compound	space group	case	theory	result	observed
SnPtS2Se2	Imm2, orthorhombic	-	PBE	lattice parameter along the a axis 7.410 Å; b-axis lattice constant 7.622 Å; unit-cell edge length c 10.50 Å	-
Sb4PTe5	-	atomically thin sheet, far configuration	PBE	lattice parameter along the a axis 8.378 Å; distance between the outermost atomic planes 7.646 Å; shortest P–P distance 7.497 Å	-
TaNb2V2N5	P3m1	-	PBEsol	lattice parameter along the a axis 2.859 Å; unit-cell edge length c 13.84 Å	-
ilmenite-type ZnGeO3	-	-	PBE	lattice parameter along the a axis 5.042 Å; unit-cell edge length c 14.06 Å	a = 4.957, c = 13.86 Å (ilmenite type, high-pressure phase)
InBr	Cmcm, orthorhombic	-	PBE	lattice parameter along the a axis 4.629 Å; b-axis lattice constant 12.69 Å; unit-cell edge length c 4.664 Å	a = 4.46, b = 12.39, c = 4.73 Å (diffraction, on the paper's own axes)
CdHgZnTe3	Imm2	-	PBEsol	lattice parameter along the a axis 4.476 Å; b-axis lattice constant 4.483 Å; unit-cell edge length c 19.10 Å; crystal density 6.595 g cm⁻³; nearest-neighbor distance averaged over all atoms 2.723 Å; smallest interatomic separation 2.651 Å	-
YRu3B2	P6/mmm, hexagonal	C replacing B (C_B), 16.7% C doping	r2SCAN	lattice parameter along the a axis 5.487 Å; unit-cell edge length c 2.998 Å; mean dopant–neighbour distance over the 6 closest atoms 2.123 Å; relative change in mean atomic volume -0.560 %	-
CaPd5	P6/mmm, hexagonal	-	PBEsol	lattice parameter along the a axis 5.252 Å; unit-cell edge length c 4.393 Å	a = 5.147, c = 4.224 Å (diffraction)
Al4Se3S	P3m1, trigonal	Sn replacing Al (Sn_Al) (site 2 of 4), sublattice concentration 1/16	PBE+D3(BJ)	lattice parameter along the a axis 3.698 Å; unit-cell edge length c 16.15 Å; mean dopant–neighbour distance over the 4 closest atoms 2.590 Å; relative change in mean atomic volume 0.138 %	-
Ge3Si5	R3m, rhombohedral	C replacing Ge (C_Ge) (site 3 of 3), sublattice concentration 1/12	PBEsol	lattice parameter along the a axis 3.860 Å; unit-cell edge length c 37.68 Å; mean dopant–neighbour distance over the 4 closest atoms 2.037 Å; relative change in mean atomic volume -4.005 %	-
WMoSeTe3	P3m1, trigonal	I replacing Te (I_Te) (site 2 of 3), sublattice concentration 1/12	rev-vdW-DF2	lattice parameter along the a axis 3.488 Å; unit-cell edge length c 13.76 Å; mean dopant–neighbour distance over the 3 closest atoms 2.767 Å; relative change in mean atomic volume 0.330 %	-
Si	-	substitutional P (P_Si), sublattice concentration 1/54	PBEsol	lattice parameter along the a axis 5.425 Å; mean dopant–neighbour distance over the 4 closest atoms 2.349 Å; relative change in mean atomic volume -0.490 %	-
TiReS4	-	atomically thin sheet, -0.75% in-plane biaxial strain	PBEsol	lattice parameter along the a axis 3.134 Å; b-axis lattice constant 5.515 Å; distance between the outermost atomic planes 3.096 Å	-
Pt2Sn3	P63/mmc, hexagonal	-	PBEsol	lattice parameter along the a axis 4.356 Å; unit-cell edge length c 13.00 Å	a = 4.334, c = 12.96 Å (hexagonal, X-ray diffraction)
LiFe2ZnAs2	P4mm	-	PBE	lattice parameter along the a axis 3.882 Å; unit-cell edge length c 5.719 Å	-
ThAu2Al2	P4/nmm, tetragonal	-	r2SCAN	lattice parameter along the a axis 4.397 Å; unit-cell edge length c 10.41 Å	-